Formula; Space group; System; Method; Remark; Highest optical phonon frequency at Γ [cm-1]; experimental value
Ge1 Hf1 N4 Si1; Cm; -; PBEsol; without LO-TO splitting; 943; -
B2 O7 Sc2 Sr1; R32; -; MACE-MPA-0+D3(BJ) (machine-learned potential); without LO-TO splitting; 1192; -
N2 Sc1 Y1; P4/mmm; cell parameters taken from ScInN2; SevenNet-l3i5 (machine-learned potential); without LO-TO splitting; 531; -
In1 Li3; Pm-3m; -; SevenNet-0 (machine-learned potential); without LO-TO splitting; 320; -
antifluorite Be2C; -; uniaxially strained by +1.5% along [110]; PBEsol; without LO-TO splitting; 711; -
wurtzite CdTe; -; -; PET-OMat-S (machine-learned potential); without LO-TO splitting; 134; CdTe (F-43m): highest zone-centre phonon 141 cm⁻¹ (Raman scattering)
In2AlSbAs2; I-4m2; -2% biaxial strain in the (001) plane; PET-OMat-S (machine-learned potential); without LO-TO splitting; 329; -
Hf1 N2 Ta1; P-6m2; at 6 GPa; SevenNet-0 (machine-learned potential); without LO-TO splitting; 658; -